Compound & Symmetry & System & Theory & Remark & Result & measured \\
\hline
NaSeO$_{2}$F & P2$_{1}$/m & - & DFT-PBEsol & doubtful & hole effective mass (harmonic mean over directions) 4.853 m_e & - \\
ZnPtY$_{2}$ & P4/mmm & - & WC & without LO-TO splitting & top zone-centre optical mode 195 cm^-1 & - \\
In$_{2}$HgS$_{4}$ & I$\bar{4}$ & - & PBEsol+D3 & without LO-TO splitting & top zone-centre optical mode 332 cm^-1 & - \\
Mn$_{4}$WHf & F$\bar{4}$3m & +1.5% uniaxial deformation along [111] & DFT-r2SCAN & - & V/N 13.0 Å³/atom & - \\
K$_{2}$CsAsO$_{4}$ & I$\bar{4}$2m & - & r2SCANh & - & calculated direct band gap 5.005 eV & - \\
Cu$_{2}$SrSbF$_{8}$ & P$\bar{1}$ & - & DFT-r2SCAN & - & density ρ 4.839 g cm⁻³; mean nearest-neighbor separation 2.049 angstrom; lattice parameter a 4.028 angstrom; b-axis lattice constant 5.363 angstrom; c lattice constant 7.906 angstrom; mean bond length between the Sb site and its 8 nearest neighbours 2.325 angstrom & - \\
BiTe & P4/mmm & - & DFT-r2SCAN & - & calculated energy band gap 0.00 eV & - \\
Pd$_{2}$CrO$_{6}$ & C2/m & ferromagnetic & r2SCAN+rVV10 & - & net spin moment 0.22 μ_B/atom & - \\
CoTiCl6 & R-3 & - & DFT (LDA) & doubtful: it includes the strain energy of another functional's geometry & formation enthalpy -1.26 eV atom⁻¹ & - \\
ordered Zr$_{0.5}$Ti$_{0.5}$PdCuAl & P$\bar{4}$m2 & +2.25% uniaxial deformation along [001] & SevenNet-l3i5 (machine-learned potential) & - & V/N 15.3 Å³/atom & - \\
PuMn2 & P63/mmc & - & TASK & doubtful: the cells may be in different spin or electronic states, so their differences needn't come from the stated change & density of states N(E) averaged over approximately E$_{F}$ ± 0.4 eV 1.752 states/eV per atom; spin polarization ratio near the Fermi energy 49.13 %; maximum site-projected spin moment 5.119 Bohr magnetons & - \\
TiSc$_{4}$Se$_{3}$ & Cmmm & - & MS2 & not the ground state & density of states N(E) averaged over approximately E$_{F}$ ± 0.2 eV 0.652 states/eV per atom; spin polarization ratio near the Fermi energy 3.03 %; maximum site-projected spin moment 1.658 Bohr magnetons & - \\
Ag5BiO5 & C2/m & +1.6% biaxial strain in the (001) plane & DFT-r2SCAN & - & lattice parameter a 11.62 angstrom; b-axis lattice constant 4.474 angstrom; c lattice constant 7.072 angstrom; density ρ 8.462 g cm⁻³; mean nearest-neighbor separation 2.197 angstrom; shortest O–neighbor distance in the first coordination shell 2.108 angstrom & - \\
Nb2NiBi & P21/m & +0.5% biaxial strain in the (010) plane & DFT-PBEsol & - & V/N 17.9 Å³/atom & - \\
ScY$_{3}$O$_{6}$ & R$\bar{3}$ & - & DFT-r2SCAN & - & calculated direct band gap 5.174 eV & - \\
wurtzite MgTe & - & -4.5% uniaxial deformation along [11$\bar{2}$0] & PET-OMat-S+D3(BJ) (machine-learned potential) & - & V/N 32.5 Å³/atom & unstrained MgTe (P63mc): volume = 32.42 Å³/atom (diffraction) \\
C$_{2}$H$_{6}$Hg & P2$_{1}$/c & - & PBEsol+D3(BJ) & - & V/N 9.6 Å³/atom & - \\
ZnHg$_{2}$Te$_{3}$ & P$\bar{3}$m1 & - & rSCAN & doubtful & density of states N(E) averaged over approximately E$_{F}$ ± 0.2 eV 0.481 states/eV per atom & - \\
Bi$_{2}$InCu$_{2}$ & P2$_{1}$/m & - & PET-OMat-S (machine-learned potential) & - & lowest zone-center optical phonon frequency (negative if imaginary) 28.75 cm^-1 & - \\
SrRuCoO6 & P-31m & - & BEEF-vdW & doubtful: it includes the strain energy of another functional's geometry & formation enthalpy -1.37 eV atom⁻¹ & - \\
Cr$_{3}$Ta$_{5}$ & P4/mmm & - & HISS & - & calculated energy band gap 0.00 eV & - \\
Mn3SO8 & P2 & - & DFT-PBEsol & not the ground state & formation enthalpy -1.41 eV atom⁻¹ & - \\
TaMo$_{2}$WO$_{8}$ & P2/m & - & PET-MAD-S 1.6 (machine-learned potential) & - & lowest zone-center optical phonon frequency (negative if imaginary) 85.11 cm^-1 & - \\
PtSrBr$_{6}$ & R$\bar{3}$ & - & DFT-PBEsol & without LO-TO splitting & top zone-centre optical mode 228 cm^-1 & - \\